According to DFT (LDA), Ca2AsCl (#156) ((0001) in-plane biaxial strain of -1.5%) has a theoretical band gap of 1.46 eV. At the DFT-PBEsol level, HfZr2VN4 (#12) shows a volume of 11.0 Å³/atom. According to MACE-MPA-0 (machine-learned potential), MnPt3O8 (#12) has a shear modulus (Hill average) of 71.59 GPa and a Young's modulus (Hill average) of 183.1 GPa. At the PBE0@PBE level, ZnCd2WN4 (#7) ((001) in-plane biaxial strain of -0.75%) shows a theoretical smallest direct gap of 3.483 eV. At the DFT-PBEsol level, Si3Sb4 (#227) shows a density of states within about 0.4 eV of the Fermi level of 0.597 states/eV per atom. At the MACE-MPA-0+D3(BJ) (machine-learned potential) level, MgAl2S2Se2 (#166) ((0001) in-plane biaxial strain of -1.6%) shows an energy relative to the unstrained cell of 4.397 meV/atom and a mean in-plane stress, positive in tension of -2.036 GPa. According to DFT-PBE, TiPtS2Se2 (#10) (remark: doubtful: the gap is so narrow that the bands may be crossed or inverted) has a theoretical smallest direct gap of 0.256 eV. According to SCAN, V2O2Te (#109) (P = 10 GPa) has a density of states within about 0.2 eV of the Fermi level of 0.571 states/eV per atom, a spin polarisation near the Fermi level of 69.12 % and a largest spin moment on one atom of 1.386 μB. At the DFT-PBE level, AgAu4Al (#187) shows a formation energy of -0.14 eV/atom. According to WC, ordered W0.6Mo0.4 (#69) has a density of states within about 0.2 eV of the Fermi level of 0.539 states/eV per atom. At the DFT-PBEsol level, Y2Lu5GaN8 (P4/mmm) shows a volume of 13.0 Å³/atom. At the DFT-PBE level, sodium lanthanum oxide (#166) shows a volume of 16.5 Å³/atom. At the PET-MAD-S 1.6 (machine-learned potential) level, In2NAs (#115) shows an elastic constant C44 of 37.92 GPa, a Poisson's ratio (Hill average) of 0.332, a Vickers hardness (empirical estimate) of 4.948 GPa, a longitudinal speed of sound in a polycrystal of 4.578 km/s, a transverse speed of sound in a polycrystal of 2.297 km/s and an elastic Debye temperature of 276.7 K. According to PBE+D3(BJ), GaAl2As2Sb (#44) has a formation energy of -0.26 eV/atom. At the DFT-PBEsol level, TiNbRu2 (#123) ((001) in-plane biaxial strain of +2%) shows a strain normal to the (001) plane of -2.199 %. According to PBE+U, K2LiGdCl6 (#225) has a magnetic moment of 0.70 μB/atom. According to AM05, Ba3Sn2O7 (#139) (remark: doubtful) has a hole mass (harmonic mean over directions) of 1.422 m_e. At the GW (G0W0@PBE) level, lanthanum scandate (#156) (fixed LaYO3 cell) shows a theoretical band gap of 5.03 eV. Experimentally, unstrained LaScO3 (Pnma) has a band gap of 6.0 eV (onset of optical conductivity). According to GFN1-xTB (tight binding), CuAu-ordered In0.5Ga0.5P has a bulk modulus of 72 GPa. At the PET-OMAD-S (machine-learned potential) level, a sheet of Sb2Se2Te (remark: without LO-TO splitting) shows a highest zone-center phonon of 199 cm-1. According to DFT-PBE, SnSiN2O (#9) has an electron effective mass of 0.40 m_e. At the DFT-PBEsol level, Ga4Al2N3As3 (#156) ((0001) in-plane biaxial strain of -3%) shows a volume of 15.7 Å³/atom. At the DFT-PBE level, NaTiSi2O6 (#15) (+0.75% strain applied along the [100] axis) shows a lattice constant a of 10.01 Å, a lattice constant b of 8.806 Å, a lattice constant c of 5.315 Å, a density of 3.297 g/cm³, a mean distance to the nearest neighbour of 1.747 Å and a shortest distance from Ti to its first shell of neighbours of 1.995 Å. Experiment gives NaTiSi2O6 (C2/c) a = 9.692, b = 8.874, c = 5.301 Å (single crystal, single-crystal X-ray diffraction, on the paper's own axes). According to DFT-PBEsol, AuNiSn2 (#156) has a formation energy of -0.19 eV/atom.